{"formula": "Na₃Cu₇O₅", "sg": "P6̄2c", "xc": "r2SCAN+U", "average volume per atom [Å³ per atom]": 14}
{"formula": "Ti₇Al", "sg": "P6̄m2", "xc": "DFT (r2SCAN)", "average volume per atom [Å³ per atom]": 17}
{"formula": "SrCdO₂", "sg": "R3̄m", "xc": "DFT (r2SCAN)", "average volume per atom [Å³ per atom]": 15}
{"formula": "Nb₃As₂Te₂", "sg": "P3̄m1", "xc": "optB86b-vdW", "average volume per atom [Å³ per atom]": 21}
{"formula": "BaMgTaN₃", "sg": "C2/c", "xc": "DFT (r2SCAN)", "average volume per atom [Å³ per atom]": 15}
{"formula": "TlInS2-III", "sg": "P63/mmc", "xc": "DFT (r2SCAN)", "average volume per atom [Å³ per atom]": 24, "measured": "volume 23.43 Å³/atom (diffraction)"}
{"formula": "Mn₅GeO₁₂", "sg": "Cmmm", "xc": "DFT (r2SCAN)", "average volume per atom [Å³ per atom]": 9}
{"formula": "Mg15CdTe32", "sg": "R-3", "xc": "HSEsol", "average volume per atom [Å³ per atom]": 29}
{"formula": "CaSc₃O₃N", "sg": "Pm3̄m", "xc": "DFT (r2SCAN)", "average volume per atom [Å³ per atom]": 12}
{"formula": "sulfur tetrafluoride", "sg": "Fdd2", "xc": "r2SCAN+rVV10", "average volume per atom [Å³ per atom]": 14}
{"formula": "PtAl₂V₂Te₇", "sg": "R3m", "xc": "r2SCAN+D4", "average volume per atom [Å³ per atom]": 28}
{"formula": "TlDyI3Br", "sg": "Pc", "xc": "r2SCAN+rVV10", "average volume per atom [Å³ per atom]": 41}
{"formula": "Na₂Hg₇", "sg": "R3̄m", "xc": "DFT (r2SCAN)", "average volume per atom [Å³ per atom]": 25}
{"formula": "Na₂VTe₂", "sg": "R3̄m", "xc": "HSE06+D3", "average volume per atom [Å³ per atom]": 25}
{"formula": "ZrMnCo₄Ga₂", "sg": "R3̄m", "xc": "DFT (r2SCAN)", "average volume per atom [Å³ per atom]": 13}
{"formula": "PtSe", "sg": "Pm-3m", "xc": "DFT (r2SCAN)", "average volume per atom [Å³ per atom]": 20}
{"formula": "aluminum perrhenate", "sg": "R3", "xc": "r2SCANh", "average volume per atom [Å³ per atom]": 17}
{"formula": "Ba₂TiSiN₄", "sg": "Pca2₁", "xc": "DFT (r2SCAN)", "average volume per atom [Å³ per atom]": 16}
{"formula": "Sc₂TcAu", "sg": "P4/mmm", "xc": "DFT (r2SCAN)", "average volume per atom [Å³ per atom]": 18}
{"formula": "Cu₂HfTe₃", "sg": "Cc", "xc": "hybrid DFT (HSE06)", "average volume per atom [Å³ per atom]": 29, "measured": "Cu2HfTe3 (C2/m): volume 24.42 Å³/atom (diffraction)"}
{"formula": "Li₂Sr₅Ca₁₀Si₄S₁₈", "sg": "R3̄m", "xc": "r2SCAN+rVV10", "average volume per atom [Å³ per atom]": 23}
{"formula": "Tl₂Sn₂S₅", "sg": "C2/c", "xc": "r2SCAN+rVV10", "average volume per atom [Å³ per atom]": 26, "measured": "volume 25.97 Å³/atom (diffraction)"}
{"formula": "GaAlO₃", "sg": "Pna2₁", "xc": "DFT (r2SCAN)", "average volume per atom [Å³ per atom]": 10}
{"formula": "InPS", "sg": "Pnma", "xc": "r2SCAN+rVV10", "average volume per atom [Å³ per atom]": 23}